DFT results

orthorhombic WNbSi in No. 59 by DFT-PBEsol → density of states N(E) averaged over approximately E_F ± 0.2 eV 0.529 states/eV per atom, arithmetic mean of the Voigt and Reuss shear moduli 100.9 GPa, Hill-averaged Young's modulus 264.6 GPa, direction-averaged Drude plasma frequency 4.053 eV, mean ρ_0 × λ over crystal directions 13.71 10⁻¹⁶ Ω m², ν_H 0.311
CuBr3 in C2/m by TASK → density of states N(E) averaged over approximately E_F ± 0.2 eV 1.356 states/eV per atom
orthorhombic HfNbSi in No. 46, lattice fixed to that of HfWSi by revTPSS → density of states N(E) averaged over approximately E_F ± 0.2 eV 0.547 states/eV per atom
rhombohedral Ba2NiCu in No. 160 by DFT-r2SCAN → density of states N(E) averaged over approximately E_F ± 0.2 eV 0.976 states/eV per atom, mean magnitude of the group velocity on the Fermi surface 2.858 10⁵ m/s, direction-averaged Drude plasma frequency 3.220 eV, in-plane Drude plasma frequency 3.274 eV, c-axis Drude plasma frequency 3.109 eV, mean ρ_0 × λ over crystal directions 16.99 10⁻¹⁶ Ω m²
TiNi4Au in F-43m by DFT-HSE06 → density of states N(E) averaged over approximately E_F ± 0.2 eV 0.424 states/eV per atom
C15 NbCr2 in No. 227, (001) biaxial strain, ε_∥ = +1.5%, ε_⊥ = 0 by DFT-PBEsol → density of states N(E) averaged over approximately E_F ± 0.2 eV 1.178 states/eV per atom, total energy per atom referenced to zero strain 9.731 meV/atom, average in-plane stress (σ_xx + σ_yy)/2 (tensile > 0) 7.431 GPa
tetragonal Ru4NiAl5 in No. 123 by r2SCAN+rVV10 → density of states N(E) averaged over approximately E_F ± 0.2 eV 0.606 states/eV per atom
L10 VPt, under biaxial strain of -1% in the (001) plane by LDA (VWN) → density of states N(E) averaged over approximately E_F ± 0.2 eV 0.697 states/eV per atom, mean magnitude of the group velocity on the Fermi surface 4.675 10⁵ m/s
trigonal MgAgInSn in No. 156 by DFT-HSE06 → density of states N(E) averaged over approximately E_F ± 0.2 eV 0.239 states/eV per atom, mean magnitude of the group velocity on the Fermi surface 10.65 10⁵ m/s
tetragonal Pt3Zn in No. 139 by r2SCAN+SOC → density of states N(E) averaged over approximately E_F ± 0.2 eV 0.915 states/eV per atom, mean magnitude of the group velocity on the Fermi surface 2.292 10⁵ m/s
orthorhombic NiCuIn in No. 74, lattice fixed to that of NiAuIn by DFT (LDA) → density of states N(E) averaged over approximately E_F ± 0.2 eV 0.429 states/eV per atom, largest on-site spin moment 0.000 μ_B
trigonal AuPAs in No. 156 by DFT-PBEsol → density of states N(E) averaged over approximately E_F ± 0.2 eV 0.399 states/eV per atom
orthorhombic Sc3GeSe2 in No. 71, ε_[100] = -3%, uniaxial by DFT (LDA) → density of states N(E) averaged over approximately E_F ± 0.2 eV 0.361 states/eV per atom, total energy per atom referenced to zero strain 7.050 meV/atom, axial stress under uniaxial loading (tensile positive) -3.778 GPa
rhombohedral CaTaO3 in No. 161 by DFT-r2SCAN → density of states N(E) averaged over approximately E_F ± 0.2 eV 0.304 states/eV per atom
α-Sn in Fd-3m by SCAN → density of states N(E) averaged over approximately E_F ± 0.2 eV 0.080 states/eV per atom
rhombohedral Si2CGe in No. 160 by DFT-HSE06 → density of states N(E) averaged over approximately E_F ± 0.2 eV 0.116 states/eV per atom
NiTeSe4 in P-1, on the lattice of PtTeSe4 by rVV10 → density of states N(E) averaged over approximately E_F ± 0.2 eV 0.522 states/eV per atom
monoclinic FeRu3 in No. 12 by DFT-HSE06 (remark: not the ground state) → density of states N(E) averaged over approximately E_F ± 0.2 eV 0.636 states/eV per atom, spin polarization around the Fermi energy 20.16 %, largest on-site spin moment 3.467 μ_B
Ag8Al in I4/mmm, +3% biaxial strain in the (110) plane by rev-vdW-DF2 → density of states N(E) averaged over approximately E_F ± 0.2 eV 0.279 states/eV per atom
Cd2PtAg in P4/mmm, on the lattice of Mg2PtAg by DFT-HSE06 → density of states N(E) averaged over approximately E_F ± 0.2 eV 0.253 states/eV per atom, mean magnitude of the group velocity on the Fermi surface 11.62 10⁵ m/s
tetragonal CdAg in No. 129, lattice fixed to that of AuAg by DFT-r2SCAN → density of states N(E) averaged over approximately E_F ± 0.2 eV 0.255 states/eV per atom, mean magnitude of the group velocity on the Fermi surface 12.48 10⁵ m/s, direction-averaged Drude plasma frequency 9.217 eV, in-plane Drude plasma frequency 9.354 eV, c-axis Drude plasma frequency 8.936 eV, mean ρ_0 × λ over crystal directions 8.729 10⁻¹⁶ Ω m²
hexagonal Ta2Mo3N5 in No. 187 by DFT-HSE06 → density of states N(E) averaged over approximately E_F ± 0.2 eV 0.360 states/eV per atom
hexagonal MnSe2 (manganese diselenide) in No. 194, lattice fixed to that of VSe2 by BEEF-vdW → density of states N(E) averaged over approximately E_F ± 0.2 eV 0.828 states/eV per atom, spin polarization around the Fermi energy -35.43 %, largest on-site spin moment 2.717 μ_B [measured: unstrained MnSe2 (cubic, Pa-3): ordered moment 5 μB (for Mn, 4.2 K)]
monoclinic TiNb3B4 in No. 8 by MS-PBEl → density of states N(E) averaged over approximately E_F ± 0.2 eV 0.277 states/eV per atom
Hf5Al2 in C2/m, at 6 GPa by DFT (LDA) → density of states N(E) averaged over approximately E_F ± 0.2 eV 0.896 states/eV per atom
C11b Cr2Al in No. 139, ε_[100] = -1%, uniaxial by DFT-r2SCAN → density of states N(E) averaged over approximately E_F ± 0.2 eV 0.783 states/eV per atom, mean magnitude of the group velocity on the Fermi surface 3.004 10⁵ m/s, total energy per atom referenced to zero strain 1.220 meV/atom, axial stress under uniaxial loading (tensile positive) -3.228 GPa
tetragonal Sr2Fe2OS2F2 in No. 139 by DFT-r2SCAN → density of states N(E) averaged over approximately E_F ± 0.2 eV 0.245 states/eV per atom, spin polarization around the Fermi energy -99.68 %, largest on-site spin moment 3.433 μ_B [measured: ordered moment 3.3 μB (for Fe, 12 K, neutron powder diffraction)]
hexagonal TiSe (titanium monoselenide) in No. 194, ε_[0001] = -0.5%, uniaxial by DFT-PBEsol → density of states N(E) averaged over approximately E_F ± 0.2 eV 0.572 states/eV per atom, mean magnitude of the group velocity on the Fermi surface 2.472 10⁵ m/s, total energy per atom referenced to zero strain 0.346 meV/atom, axial stress under uniaxial loading (tensile positive) -1.011 GPa
orthorhombic YRhPt in No. 74 by DFT-PBEsol → density of states N(E) averaged over approximately E_F ± 0.2 eV 0.804 states/eV per atom, arithmetic mean of the Voigt and Reuss shear moduli 76.64 GPa, Hill-averaged Young's modulus 201.2 GPa, direction-averaged Drude plasma frequency 4.060 eV, mean ρ_0 × λ over crystal directions 12.48 10⁻¹⁶ Ω m², ν_H 0.313
monoclinic NiCuAg3 in No. 8, at p = 4 GPa by r2SCAN+rVV10 → density of states N(E) averaged over approximately E_F ± 0.2 eV 0.398 states/eV per atom
tetragonal TaAu2Cu in No. 99 by DFT-HSE06 → density of states N(E) averaged over approximately E_F ± 0.2 eV 0.510 states/eV per atom
orthorhombic TaNi2 in No. 65 by DFT-HSE06 → density of states N(E) averaged over approximately E_F ± 0.2 eV 0.710 states/eV per atom